* rhombohedral CuAgTa2O6 in R32, rhombohedral: MS2 (remark: doubtful: it includes the strain energy of another functional's geometry) enthalpy of formation -1.92 eV per atom
* monoclinic ZnAl in Cm, monoclinic: GGA-PBE distance from zinc to the closest atom in its first coordination shell 2.794 angstrom, longest Zn bond length in the first coordination shell 2.867 angstrom
* Cr8Co4P11As in Pm: GGA-PBE V/N 12.2 Å^3/atom
* TaMoS4, isolated sheet: GGA-PBE average DOS within approximately ±0.2 eV of the Fermi level 0.439 states/eV per atom
* Na2NiAlF7 weberite, shear strain of +3.6% between the [100] and [001] directions: DFT-LDA maximum spin magnetic moment on a single atom 1.679 μB; vs measured: unstrained Na2NiAlF7 (phase not stated): ordered moment 1.1 μB (for Ni, 4.2 K, neutron diffraction)
* tetragonal BaAl2HfO6 in P4/mmm, tetragonal, in the unit cell of SrAl2HfO6: HSE06@PBE calculated lowest direct bandgap 4.448 eV
* trigonal GaBNP in P3m1, trigonal, at a pressure of 15 GPa: MACE-MPA-0 (machine-learned potential) V/N 10.8 Å^3/atom
* rhombohedral Y4MnFe2B6 in R-3m, rhombohedral: GGA-PBE maximum spin magnetic moment on a single atom 3.700 μB
* monoclinic Mg2CdO3 in C2/m, monoclinic, ε_biax = -1.5% in the (100) plane: GGA-PBEsol unit-cell parameter a 13.75 angstrom, cell parameter along the b axis 3.049 angstrom, c-axis lattice parameter 6.168 angstrom, mass per unit volume 5.518 g/cm^3, mean nearest-neighbour distance 2.118 angstrom, distance from cadmium to the closest atom in its first coordination shell 2.263 angstrom
* trigonal Pb3Zn3TeS2Se3 in P31m, trigonal: GGA-PBE mass per unit volume 5.708 g/cm^3, mean nearest-neighbour distance 2.563 angstrom, unit-cell parameter a 7.161 angstrom, c-axis lattice parameter 8.165 angstrom, average Pb-site bond length (4 nearest neighbors) 2.983 angstrom
* rhombohedral ScInN2 in R-3m, rhombohedral, ε_biax = +1.6% in the (0001) plane: r²SCAN (remark: without LO-TO splitting) highest-frequency Γ mode without LO–TO splitting 581 cm^-1
* monoclinic Sc3YIn2N6 in C2/m, monoclinic: PET-OMAD-S (machine-learned potential) minimum optical phonon frequency ω_min at the Γ point (imaginary modes negative) 133.5 cm^-1
* Cd3GeSSe2Te, sheet: PBE+rVV10L (remark: doubtful) vacuum work function 4.48 eV
* rhombohedral KNaBi2O6 in R3, rhombohedral: GGA-PBE V/N 16.6 Å^3/atom
* HLuO2 in Pmn21: r2SCAN+D4+SOC calculated lowest direct bandgap 4.799 eV
* tetragonal SiTi in I-4m2, tetragonal: GGA-PBE enthalpy of formation -0.29 eV per atom; vs measured: SiTi (Pnma): formation enthalpy -39.2 kcal/mol (298 K)
* ZnNi2O4 spinel, ε_biax = -2% in the (111) plane: GGA-PBEsol unit-cell parameter a 8.108 angstrom, mass per unit volume 6.157 g/cm^3, mean nearest-neighbour distance 1.911 angstrom, distance from zinc to the closest atom in its first coordination shell 1.936 angstrom, longest Zn bond length in the first coordination shell 1.955 angstrom, strain perpendicular to the (111) plane 2.070 %
* monoclinic RuRh3Co2 in C2/m, monoclinic, ε_biax = -1.2% in the (001) plane: GGA-PBEsol magnetic moment 0.37 μB per atom
* orthorhombic indium oxide in Pbcn, orthorhombic, ε_biax = +0.5% in the (001) plane: GGA-PBE (remark: doubtful) hole effective mass (harmonic mean over directions) 2.340 m_0
* calcium oxide, at a pressure of 9 GPa: r²SCAN V/N 13.0 Å^3/atom; vs measured: CaO (Fm-3m) at ambient pressure: volume 13.94 Å³/atom (298 K, diffraction)
* orthorhombic La-123, ε_biax = +1.6% in the (001) plane: r²SCAN calculated bandgap energy 0.00 eV
* cubic Li3SbTe4 in Pm-3m, cubic: WC average DOS within approximately ±0.2 eV of the Fermi level 0.578 states/eV per atom
* cubic NiCu in Pm-3m, cubic: LAK (remark: doubtful) average DOS within approximately ±0.2 eV of the Fermi level 0.838 states/eV per atom, DOS spin polarization near E_F -68.51 %
* half-Heusler LiMgP in F-43m, cubic, -0.5% [110] uniaxial strain: GW (G0W0@PBE) calculated bandgap energy 2.31 eV; vs measured: unstrained LiMgP (F-43m): optical gap 2.43 eV (taken as a direct gap, at an unstated temperature)